When indium gallium sulfide (In$_2$GaS) (space group No. 63) is calculated with SCAN+rVV10, the calculated band gap is 0.00 eV. When Sr$_2$AuIn intermetallic (space group No. 38) is calculated with r²SCAN, the formation energy is -0.62 eV per atom. When magnesium molybdenum nitride (MgMoN$_2$) (space group No. 194) is calculated with LDA, the calculated smallest direct gap is 1.583 eV. We ran SevenNet-0 (machine-learned potential) on MnFe6Ge (space group P-6m2) and found that its shear modulus (Hill average) is 39.06 GPa, its Young's modulus (Hill average) is 104.5 GPa, its elastic constant C11 is 156.6 GPa, its elastic constant C12 is 114.2 GPa, its elastic constant C13 is 47.17 GPa and its elastic constant C33 is 238.6 GPa. We ran r2SCAN-L on B$_2$BaIn$_2$O$_7$ (space group No. 63) and found that its mean electron effective mass is 0.46 electron masses. When palladium platinum silver oxide (PdPt$_2$AgO$_6$) (space group No. 65) (under biaxial strain of +0.8% in the (001) plane) is calculated with r²SCAN, the volume is 11.8 Å³ per atom. We ran SOGGA on titanium cobalt germanide (TiCo$_2$Ge) (space group No. 123) (remark: doubtful: it includes the strain energy of another functional's geometry) and found that its energy relative to the Fm-3m order is 173.9 meV/atom. We ran CHGNet 0.3.0 (machine-learned potential) on barium chromate (space group No. 88) (external pressure of 10 GPa) and found that its volume is 14.3 Å³ per atom. As measured, BaCrO4 (Pnma) at ambient pressure has a volume of 15.38 Å³/atom (diffraction). When HfVO4 (space group P-421m) (at the lattice parameters of HfNbO4) is calculated with PBEsol+SOC, the calculated band gap is 0.00 eV. We ran r²SCAN on holmium monoselenide (space group No. 139) (+3% [100] uniaxial strain, lateral dimensions fixed) and found that its density of states within about 0.4 eV of the Fermi level is 0.935 states/eV per atom, its largest spin moment on one atom is 3.426 μB, its energy relative to the unstrained cell is -56.68 meV/atom and its uniaxial stress, positive in tension is 2.009 GPa. When CuCrO2 (space group P63/mmc) is calculated with M11, the calculated band gap is 8.90 eV. Experimentally, CuCrO2 (R-3m) has a band gap of 3.2 eV. When copper aluminum oxide (space group No. 122) is calculated with r²SCAN, the density of states within about 0.2 eV of the Fermi level is 0.431 states/eV per atom.